First-principles data

Within DFT (PBEsol), YBiV2O8 (I-4m2) is found to have a volume of 14 Å^3/atom.
ordered Cs0.2Rb0.8I0.4Cl0.6 (#71) was studied in HSE12s, where its volume equals 44 Å^3/atom.
Within hybrid DFT (HSE06), Fr3HBr2 (P-3m1) is found to have a volume of 47 Å^3/atom.
Ti3Ta6MoW2 (#71) was studied in PET-OMAD-S (machine-learned potential), where its volume equals 17 Å^3/atom.
Within r2SCAN+D3(BJ)-ATM, CaTlO6Br (P312) is found to have a volume of 13 Å^3/atom.
SnZrSi2O7 (#5) was studied in MS-PBEl, where its volume equals 13 Å^3/atom.
Within GFN1-xTB (tight binding), CSi9 (#82) is found to have a volume of 19 Å^3/atom.
V2W3N5 (#187) was studied in DFT (r2SCAN), where its volume equals 10 Å^3/atom.
Within DFT (r2SCAN), NaBiSe2 (#166) is found to have a volume of 27 Å^3/atom.
Within DFT-LDA, Ti3RuAl2 (#123) is found to have a volume of 15 Å^3/atom.
Within DFT (r2SCAN), In4AlN5 (I-4m2) is found to have a volume of 14 Å^3/atom.
Within MACE-MPA-0 (machine-learned potential), CaIr2C2 (#70) is found to have a volume of 14 Å^3/atom.
LaZn2Al2 (#123) was studied in hybrid DFT (HSE06), where its volume equals 20 Å^3/atom. In experiments on LaZn2Al2 (I4/mmm), the volume is 20.29 Å³/atom (diffraction).
Y2ZnAl (#225) was studied in PET-OMat-S (machine-learned potential), where its volume equals 23 Å^3/atom.
Within SevenNet-l3i5 (machine-learned potential), Sr2AgAuO4 (#12) is found to have a volume of 16 Å^3/atom.
Within DFT (r2SCAN), TiTaWRh (#216) is found to have a volume of 16 Å^3/atom.
Sr2AlO3H (#107) (under an applied pressure of 3 GPa) was studied in DFT (PBEsol), where its volume equals 12 Å^3/atom.
Within PET-OMat-S (machine-learned potential), Sr2IrRhN2 (#47) is found to have a volume of 19 Å^3/atom.
Within DFT (PBEsol), SrGa2Ge2 (#164) is found to have a volume of 23 Å^3/atom.
Within PET-MAD-S 1.6 (machine-learned potential), ordered CsAsTe0.5S0.5Se2 (#1) is found to have a volume of 35 Å^3/atom.
delta′-dititanium nitride (-3% biaxial strain parallel to (100)) was studied in DFT-LDA, where its volume equals 12 Å^3/atom. In the lab, unstrained Ti2N (I41/amd) shows a volume of 12.58 Å³/atom (diffraction).
Cu2InGaO4 (Pnnm) was studied in PET-MAD-S 1.6+D3(BJ) (machine-learned potential), where its volume equals 12 Å^3/atom.
calcium metavanadate (#12) was studied in MACE-MPA-0 (machine-learned potential) (remark: doubtful: it relaxed to a cell whose proportions differ from the given one's by over 8%), where its volume equals 16 Å^3/atom.
BeAg2GeTe4 (#121) was studied in hybrid DFT (HSE06), where its volume equals 29 Å^3/atom.